Ta2NaLiO6 [P4/mmm, no. 123]
functional: PBE
cell volume per atom: 12.5 Å³ per atom

Ti2MnO4 [Fd-3m, no. 227], ε_[110] = +1%, uniaxial
functional: CHGNet 0.3.0 (machine-learned potential)
cell volume per atom: 11.6 Å³ per atom

tetragonal tungsten silicide, ε_[110] = -1.2%, uniaxial
functional: PBEsol
cell volume per atom: 13.3 Å³ per atom
experimental value: unstrained WSi2 (I4/mmm): volume = 13.48 Å³/atom (diffraction)

ZnMgO2 [R3m, no. 160], 6 GPa
functional: PBE
cell volume per atom: 11.7 Å³ per atom

In2GaAlO4 [P-31m], -1% biaxial strain in the (0001) plane
functional: PBE
cell volume per atom: 12.5 Å³ per atom

In2Sn2AgAu [P-6m2, no. 187]
functional: PET-OMat-S (machine-learned potential)
cell volume per atom: 24.3 Å³ per atom

rock-salt vanadium(III) nitride
functional: LAK
cell volume per atom: 8.9 Å³ per atom
experimental value: volume = 8.82 Å³/atom (293 K, diffraction)

Ti3SrBa2O9 [Cmmm, no. 65], 4 GPa
functional: PET-MAD-S 1.6 (machine-learned potential)
cell volume per atom: 12.2 Å³ per atom

Ge3Br2I4 [P-3m1, no. 164]
functional: rev-vdW-DF2
cell volume per atom: 33.7 Å³ per atom

K2NiF4-type distrontium stannate [I4/mmm, no. 139]
functional: rigid-ion Morse (force field)
cell volume per atom: 15.0 Å³ per atom

lead metastannate [R3m, no. 160]
functional: PBE
cell volume per atom: 14.4 Å³ per atom
experimental value: PbSnO3 (Fd-3m): volume = 15.39 Å³/atom (diffraction)

TaBiCd2O6 [R-3, no. 148]
functional: MACE-MPA-0 (machine-learned potential)
cell volume per atom: 14.2 Å³ per atom

Pb2GeSn [P3m1], at 3 GPa
functional: LDA
cell volume per atom: 31.9 Å³ per atom

B27-titanium monoboride, biaxially strained by +3% in the (100) plane
functional: PBE
cell volume per atom: 11.1 Å³ per atom
experimental value: unstrained TiB (Pnma): volume = 10.67 Å³/atom (diffraction)

NbZr2HfO8 [Pmm2, no. 25], ε_[100] = -3%, uniaxial
functional: PBEsol
cell volume per atom: 10.7 Å³ per atom

CdMg2O3 [C2/m, no. 12], biaxially strained by +1.5% in the (100) plane
functional: LDA
cell volume per atom: 10.6 Å³ per atom